Simulation summary

Crystal  Symmetry  Case  Theory  Result  experiment
pyrochlore La₂Ti₂O₇  -  -1% isotropic strain within the (001) plane  MACE-MPA-0 (machine-learned potential)  volume 12.9 Å³/atom  unstrained La2Ti2O7 (P21): volume = 12.65 Å³/atom (diffraction)
NaO₃Br  P2₁3  -  DFT (PBEsol)  lowest optical phonon at the zone centre (negative if imaginary) 68.65 cm⁻¹; mean electronic relative permittivity 2.906; long-wavelength refractive index (mean over directions) 1.705; birefringence (extraordinary less ordinary index) 0.000  refractive index = 1.616 (cubic, single crystal, at 589 nm)
Nb4As3P  C2  -1.6% biaxial strain in the (010) plane  DFT (r2SCAN)  volume 16.9 Å³/atom  -
MnFeNi₂  Pmmm  +1% isotropic strain within the (100) plane  DFT (PBE)  density of states within about 0.2 eV of the Fermi level 0.837 states/eV per atom; spin polarisation near the Fermi level -51.61 %; largest spin moment on one atom 3.367 μB; energy relative to the unstrained cell 2.064 meV/atom; mean in-plane stress, positive in tension 2.892 GPa  -